Simulation summary

HSE06 gives MoSeS (#164) a theoretical minimum direct band gap of 2.00 eV and a theoretical band gap with SOC of 1.29 eV. When MoSeS (P3m1) is measured, the optical gap is 1.68 eV (film, 1 layer, photoluminescence). HSE06 predicts that MnTlCl4 (#66) has a theoretical minimum direct band gap of 1.43 eV and a theoretical band gap with SOC of 1.42 eV. HSE06 gives PaAcSr2Sb4 (#10) a theoretical minimum direct band gap of 0.55 eV, a theoretical band gap with SOC of 0.36 eV and a theoretical direct band gap with SOC of 0.36 eV. r2SCAN+U gives CaNi2RuO6 (R3) a theoretical minimum direct band gap of 0.59 eV. r²SCAN gives RuNaO4 (#88) a theoretical minimum direct band gap of 0.47 eV. r2SCAN+U gives ScCuCsF6 (#74) a theoretical minimum direct band gap of 3.05 eV. HSE06 predicts that IrInBiO6 (#163) has a theoretical minimum direct band gap of 0.72 eV. HSE06 predicts that Ga2S3 (#12) has a theoretical minimum direct band gap of 2.50 eV and a theoretical band gap with SOC of 2.33 eV. When Ga2S3 (Cc) is measured, the band gap is 2.8 eV. When Ga2S3 (monoclinic, Cc) is measured, the band gap is 3.05 eV (single crystal, 300 K, thermoreflectance). HSE06 gives MoCaO3 (#15) a theoretical minimum direct band gap of 1.33 eV. HSE06 predicts that C2H8CoMoN2O4 (#14) has a theoretical minimum direct band gap of 3.83 eV. HSE06 gives Au2BaSiS4 (#23) a theoretical minimum direct band gap of 2.11 eV, a theoretical band gap with SOC of 1.63 eV and a theoretical direct band gap with SOC of 2.05 eV. HSE06 gives C4H4B2N20 (#2) a theoretical minimum direct band gap of 2.96 eV and a theoretical band gap with SOC of 2.92 eV. HSE06 gives GdDyCu2O2S2 (P4mm) (remark: 4f levels left out) a theoretical minimum direct band gap of 2.72 eV. HSE06 gives ScNiLa2O6 (#14) a theoretical minimum direct band gap of 2.59 eV. HSE06 gives BaMnTeO6 (P312) a theoretical minimum direct band gap of 4.21 eV and a theoretical band gap with SOC of 4.20 eV. r²SCAN predicts that Er2PmNa3S6 (#12) (remark: 4f levels left out) has a theoretical minimum direct band gap of 2.99 eV. HSE06 gives NaPSe4 (Ama2) a theoretical minimum direct band gap of 0.86 eV and a theoretical band gap with SOC of 0.78 eV. HSE06 predicts that CaCrF4 (I4/mcm) has a theoretical minimum direct band gap of 5.00 eV. r2SCAN+rVV10 predicts that LiBiI4 (P2/m) has a theoretical minimum direct band gap of 2.24 eV and a theoretical band gap with SOC of 1.34 eV. HSE06 predicts that YPSe2S2 (#2) has a theoretical minimum direct band gap of 2.40 eV and a theoretical band gap with SOC of 2.28 eV. HSE06 predicts that PtMgLiO4 (#74) has a theoretical minimum direct band gap of 0.68 eV. HSE06 predicts that C21H15NO8 (#1) has a theoretical minimum direct band gap of 3.71 eV and a theoretical band gap with SOC of 3.60 eV. HSE06 gives ZrPuBa2O6 (#225) a theoretical minimum direct band gap of 3.74 eV. HSE06 predicts that Rb3Cd2NiF9 (P-3m1) has a theoretical minimum direct band gap of 5.25 eV. r2SCAN+rVV10 gives C5H6CoO4 (#13) a theoretical minimum direct band gap of 2.45 eV. HSE06 gives AcHS (#194) a theoretical minimum direct band gap of 3.56 eV, a theoretical band gap with SOC of 3.30 eV and a theoretical direct band gap with SOC of 3.56 eV. HSE06 predicts that NpRb2O2Cl4 (#12) has a theoretical minimum direct band gap of 3.37 eV. r2SCAN+rVV10 gives C9H8O2S (#4) a theoretical minimum direct band gap of 3.60 eV. HSE06 gives K3Na2SnAs3 (Cmce) a theoretical minimum direct band gap of 1.37 eV, a theoretical band gap with SOC of 1.31 eV and a theoretical direct band gap with SOC of 1.31 eV. HSE06 gives SrNi2(PO4)2 (R-3) a theoretical minimum direct band gap of 5.62 eV. r²SCAN gives Ba5O14P3 (#176) a theoretical minimum direct band gap of 0.86 eV. HSE06 gives PuZn2KCl8 (#148) a theoretical minimum direct band gap of 3.69 eV.